Formula	Symmetry	System	measured	Method	Remark	Result
MnGaSi	I4/mmm	-1% biaxial strain in the (001) plane	-	SevenNet-0 (machine-learned potential)	doubtful: it relaxed to a cell whose proportions differ from the given one's by over 8%; without LO-TO splitting	highest phonon wavenumber at q = 0 (without LO–TO splitting) 320 cm-1
GaAsSiSe	P3m1	-	-	r²SCAN+rVV10	-	calculated direct band gap 1.448 eV
rubidium potassium sodium arsenide (RbKNaAs)	P63mc	on the lattice of RbKNaSb	-	DFT-r2SCAN	-	calculated direct band gap 0.309 eV
Ba2LuTaO6	Fm-3m	-	-	PET-OMAD-S (machine-learned potential)	-	cell volume per atom 14.6 Å^3/atom
Pt-Cd-Ag compound Pt6CdAg3	Pm	+2.25% biaxial strain in the (010) plane, other dimensions held	-	DFT-PBEsol	-	average DOS within approximately ±0.2 eV of the Fermi level 0.672 states/eV per atom; strain energy Es 21.87 meV per atom; mean in-plane stress σ∥ (positive = tensile) 9.246 GPa
Pt2TeSSe2	C2/m	-	-	r²SCAN+D3(BJ)	-	calculated band gap Eg 0.00 eV
GaBNAs	P-6m2	-	-	r²SCAN+rVV10	-	calculated direct band gap 0.478 eV
orthorhombic SnS	Pnma	+1.2% biaxial strain in the (010) plane	SnS (Pnma): a = 11.19, b = 3.98, c = 4.33 Å (295 K, synchrotron powder XRD, on the paper's own axes); unstrained SnS (orthorhombic, Pnma): density 5.2 g/cm³	DFT-r2SCAN	-	lattice parameter a 11.48 angstrom; unit-cell edge length b 3.930 angstrom; unit cell dimension c 4.609 angstrom; ρ_calc 4.814 g/cm^3; mean NN distance 2.637 angstrom; d_min(S–first shell) 2.637 angstrom
RbMgZnBO3Br2	R3	-	-	DFT-r2SCAN	-	electron effective mass m* 0.45 m0
Mg-Au-Al-Ga compound Mg4Au4AlGa3	P-43m	-	-	DFT-r2SCAN	-	average DOS within approximately ±0.4 eV of the Fermi level 0.365 states/eV per atom; maximum zone-centre vibrational frequency of the computational cell 283.4 cm-1; enthalpy of mixing ΔH_mix from the F-43m end members MgAuGa and MgAuAl -1.622 meV per atom
magnesium beryllium zinc telluride (MgBeZn2Te4)	R3m	-0.8% biaxial strain in the (10-10) plane	-	DFT-PBEsol	-	strain energy Es 0.993 meV per atom; mean in-plane stress σ∥ (positive = tensile) -0.723 GPa
Y-Nb-Al compound YNbAl4	F-43m	-	-	MACE-MPA-0 (machine-learned potential)	without LO-TO splitting	highest phonon wavenumber at q = 0 (without LO–TO splitting) 427 cm-1